Simulation summary

Ti4InN2S (P-6m2), +2.4% biaxial strain in the (11-20) plane by PBEsol+DMFT => calculated bandgap 0.0 eV
AuCu3-type UPb3 (Pm-3m) by DFT (PBEsol) => cell volume per atom 27 Å³/atom; vs measured: volume 27.36 Å³/atom (diffraction)
triclinic C6H16CoN10O8 (#2) by r²SCAN+D3(BJ) => cell volume per atom 8 Å³/atom; vs measured: volume 8.76 Å³/atom (193 K, diffraction)
monoclinic Y2Mn2CSi2 (#12), ferromagnetic by MS-PBEl (remark: doubtful: it includes the strain energy of another functional's geometry) => E_f -0.6 eV/atom
rhombohedral CsRbSn2O3 (#166), +3.6% shear, axes [1-100] and [0001] by DFT (PBEsol) => direction-averaged hole mass mh (harmonic mean) 0.205 m_0, ΔE vs. the undeformed cell 1.348 meV atom⁻¹, shear stress τ 0.499 GPa
Ru3Pd3Al5In (Cmm2) by PET-OMAD-S (machine-learned potential) => bulk elastic modulus 174 GPa
orthorhombic Cu2SiS2Te (#44), lattice fixed to that of Cu2GeS2Te by r2SCAN meta-GGA => average distance from each atom to its closest neighbor 2.278 Å, average nearest-neighbor distance at the 2-coordinate Si site 2.141 Å
chalcopyrite AgAlSe2 (I-42d), +0.8% uniaxial strain along [110] by r²SCAN0 => calculated lowest direct band-gap energy E_dir 3.277 eV, median optical transition energy 7.581 eV; vs measured: unstrained AgAlSe2 (I-42d): band gap 2.55 eV
rhombohedral AgCu (#166), -1.5% strain applied along the [0001] axis by MACE-MPA-0 (machine-learned potential) => ΔE vs. the undeformed cell 1.414 meV atom⁻¹, σ_uniaxial (tensile > 0) -1.970 GPa
monoclinic C4Cl2F6Te (#15) by rVV10 => E_f -0.9 eV/atom
CuSeF (C2/m) by RPA@r²SCAN => E_f -0.7 eV/atom
chalcopyrite ZnSiP2 (I-42d) by PET-OMAD-S (machine-learned potential) => cell volume per atom 19 Å³/atom
TiCo4Ir (F-43m) by revTPSS (remark: doubtful) => DOS within ~0.2 eV of EF 1.131 states/eV per atom, spin polarisation of the electronic states near the Fermi level -54.95 %, maximum local spin moment 1.574 μ_B
monoclinic Pd3CoPtNi5 (#6) by DFT (PBEsol) => DOS within ~0.2 eV of EF 1.424 states/eV per atom, spin polarisation of the electronic states near the Fermi level -65.56 %, maximum local spin moment 1.876 μ_B
hexagonal LaAuPb (#186) by DFT (PBEsol) => lowest ω_opt(Γ) (< 0 if imaginary) 56.03 1/cm
rhombohedral Zn3As2 (trizinc diarsenide) (#167) by vdW-DF2 => DOS within ~0.2 eV of EF 0.059 states/eV per atom
Mg2Zn3S5 (Imm2) by r2SCAN meta-GGA => E_f -1.2 eV/atom
tetragonal Zr5NbSi4 (#83) by r2SCAN meta-GGA => reflectivity R(λ = 589 nm) 49.83 %, refractive index at a wavelength of 589 nm 3.225, Im(ñ) at 589 nm 2.804, refractive index at a wavelength of 193 nm 2.204, Im(ñ) at 193 nm 2.414
trigonal Ba2SrSb2 (#164) by PET-OMat-S (machine-learned potential) => bulk elastic modulus 26 GPa
Ti2SiGe (Pmc21) by r2SCAN meta-GGA => E_f -0.7 eV/atom
NiAs-type AlAs (P63/mmc), -1% biaxial strain in the (0001) plane by DFT-LDA => cell volume per atom 18 Å³/atom; vs measured: unstrained AlAs (F-43m): volume 22.67 Å³/atom (diffraction)
tetragonal LaIr2GaSi (#107) by r2SCAN meta-GGA => cell volume per atom 18 Å³/atom
monoclinic ZnSnHg4S2Se4 (#8) by HSE06 hybrid DFT => calculated bandgap 1.2 eV
monoclinic In2Si2O7 (indium pyrosilicate) (#12) by r2SCAN meta-GGA => cell volume per atom 12 Å³/atom; vs measured: volume 11.89 Å³/atom (300 K, diffraction)